First-principles data

Calculations on the yttrium scandium gallium nitride YScGa$_{2}$N$_{4}$ (C2/m) (in the unit cell of YScIn$_{2}$N$_{4}$) with DFT (LDA) yield a theoretical bandgap energy of 1.5 eV. With AM05, we obtain for Cd5HgZn2S8 (P3m1) (on the lattice of Cd5HgZn2Se8) a theoretical bandgap energy of 0.5 eV. With MS-B86bl, we obtain for intermetallic SrCa$_{2}$LaRu (P4/mmm) a theoretical bandgap energy of 0.0 eV. With hybrid DFT (HSE06), we obtain for MgAlGaSnAs$_{4}$ (I$\bar{4}$) a theoretical bandgap energy of 1.5 eV. In the lab, AlP (zincblende, F-43m) at ambient pressure shows a band gap of 2.45 eV (298 K, indirect). Calculations on wurtzite AlP (2 GPa) with rSCAN yield a theoretical bandgap energy of 2.3 eV. Calculations on Mg2CdP2 (P3m1) (on the lattice of Mg2ZnP2) with MN15 yield a theoretical bandgap energy of 3.0 eV. In experiments on SrTa2O6 (Pnma), the band gap is 4.4 eV (powder, diffuse-reflection absorption spectroscopy). With hybrid DFT (HSE06), we obtain for SrTa2O6 (Pbam) a theoretical bandgap energy of 4.7 eV. Calculations on intermetallic Mg$_{2}$Ir$_{2}$Al (Immm) with DFT (r2SCAN) yield a theoretical bandgap energy of 0.0 eV. Calculations on the barium yttrium copper selenide BaYCuSe$_{3}$ (Cmcm) (under biaxial strain of -1% in the (001) plane) with r2SCAN+D3(BJ)-ATM+SOC yield a theoretical bandgap energy of 1.2 eV. With evGW@r2SCAN, we obtain for W$_{2}$MoS$_{3}$Se$_{3}$ (Cm) a theoretical bandgap energy of 1.5 eV. In the lab, unstrained CdS (phase not stated) shows a band gap of 2.4 eV (bulk crystal). With hybrid DFT (HSE06), we obtain for rock-salt CdS (Fm-3m) (-0.5% uniaxial strain along [111]) a theoretical bandgap energy of 1.0 eV. Calculations on intermetallic TiPt$_{2}$Cu (I4/mmm) with DFT (r2SCAN) yield a theoretical bandgap energy of 0.0 eV. With DFT (r2SCAN), we obtain for intermetallic MgCdInBi (Pmmm) a theoretical bandgap energy of 0.0 eV. Calculations on intermetallic MgTaZn (P4/nmm) with hybrid DFT (HSE06) yield a theoretical bandgap energy of 0.0 eV. Calculations on intermetallic Au$_{5}$In (P$\bar{6}$2m) with MS-B86bl yield a theoretical bandgap energy of 0.0 eV. Calculations on intermetallic ZrScRh$_{10}$ (C2/m) (uniaxially strained by -1.5% along [100]) with hybrid DFT (HSE06) yield a theoretical bandgap energy of 0.0 eV. With hybrid DFT (HSE06), we obtain for Ca$_{4}$PBiCl$_{2}$ (P2/m) a theoretical bandgap energy of 1.1 eV. With hybrid DFT (HSE06), we obtain for Tl$_{4}$SbPBi$_{2}$ (I$\bar{4}$) a theoretical bandgap energy of 0.0 eV. With DFT-PBEsol, we obtain for BaTeSe$_{2}$ (P4mm) (under biaxial strain of -2% in the (001) plane) a theoretical bandgap energy of 0.0 eV. With DD-PBE0+SOC, we obtain for the scandium indium gallium nitride Sc$_{2}$In$_{2}$GaN$_{5}$ (R$\bar{3}$m) a theoretical bandgap energy of 2.5 eV. With mBJ, we obtain for the strontium zirconium oxide Sr$_{2}$Zr$_{3}$O$_{8}$ (C2/m) a theoretical bandgap energy of 5.0 eV. Calculations on AlSiTe (R$\bar{3}$m) (sheared by +4.5% between the [1$\bar{1}$00] and [0001] axes) with r2SCANh yield a theoretical bandgap energy of 1.4 eV. With hybrid DFT (HSE06), we obtain for Sr2ZrSnO6 (C2/m) a theoretical bandgap energy of 5.8 eV. With DFT (r2SCAN), we obtain for intermetallic TiNi$_{5}$ (Cmmm) (-3% strain along the [001] axis, no transverse cell relaxation) a theoretical bandgap energy of 0.0 eV. Calculations on the zirconium tungsten germanide ZrWGe (P$\bar{6}$2m) (in the unit cell of TiWGe) with hybrid DFT (HSE06) yield a theoretical bandgap energy of 0.0 eV. With HISS, we obtain for ScZnIn2 (P4/mmm) a theoretical bandgap energy of 0.0 eV. When MoN (phase not stated) is measured, the band gap is 0 eV (a metal, no gap). Calculations on the molybdenum nitride MoN (P$\bar{6}$2m) with hybrid DFT (HSE06) yield a theoretical bandgap energy of 0.0 eV. With hybrid DFT (HSE06), we obtain for Sn$_{3}$GeO$_{8}$ (R$\bar{3}$) a theoretical bandgap energy of 2.6 eV. Calculations on La$_{2}$NCl (R$\bar{3}$m) with HSE03+SOC yield a theoretical bandgap energy of 0.0 eV. Calculations on intermetallic RhCu$_{2}$In (P4/mmm) (uniaxially strained by -1.2% along [001]) with r2SCAN+D3(BJ)-ATM+SOC yield a theoretical bandgap energy of 0.0 eV. Calculations on TaNb2Mo2Rh (I4mm) (at 4 GPa) with hybrid DFT (HSE06) yield a theoretical bandgap energy of 0.0 eV. With HISS, we obtain for the silver zinc oxide Ag$_{2}$ZnO$_{4}$ (I4$_{1}$/a) (in the unit cell of Ag$_{2}$CdO$_{4}$) a theoretical bandgap energy of 2.6 eV.